With DFT (LDA), we obtain for langasite-type CTGS a C33 of 239 GPa, a C44 of 27.9 GPa and a C66 of 38.3 GPa. When Ca3Ga3TaSi2O14 (P321) is measured, the C33 is 218.3 GPa (4.2 K, ultrasonic pulse-echo), the C44 is 39.02 GPa (4.2 K, ultrasonic pulse-echo) and the C66 is 44.2 GPa (langasite type, single crystal, 298 K, resonance-antiresonance).